Simulation summary

lithium indium oxide (No. 129) was studied in HSE06@PBE, where its calculated band gap equals 2.64 eV. As measured, LiInO2 (tetragonal, I41/amd) has a band gap of 4.0 eV (powder, UV-vis diffuse reflectance). Within DFT (PBEsol), Ga2 Mn1 Ru1 (No. 123) is found to have a net moment of 0.64 μB per atom. GaAlB2N4 (Amm2) (-1% uniaxial strain along [100]) was studied in DFT (LDA), where its hole mass (harmonic mean over directions) equals 0.633 m_e. Within DFT (PBE), Mg4ZrN4 (P-43m) (+1% biaxial strain in the (001) plane) (remark: without LO-TO splitting) is found to have a top optical phonon of 634 cm⁻¹.